Calculated properties

revPBE gives KNbO3 (potassium niobium oxide) (#38) (starting from the Amm2 structure) a mean atomic volume of 13.9 Å^3/atom. In the lab, it shows a volume of 12.94 Å³/atom (diffraction).
PBEsol gives HfTaSi2 (Pmmm) a mean atomic volume of 16.2 Å^3/atom.
MEAM (force field) predicts that AlN (aluminium nitride) (at 9 GPa) has a mean atomic volume of 10.1 Å^3/atom. In experiments on AlN (P63mc) at ambient pressure, the volume is 10.43 Å³/atom (diffraction).
PBEsol predicts that BaAl4 (I4/mmm) (at 8 GPa) has a mean atomic volume of 20.4 Å^3/atom.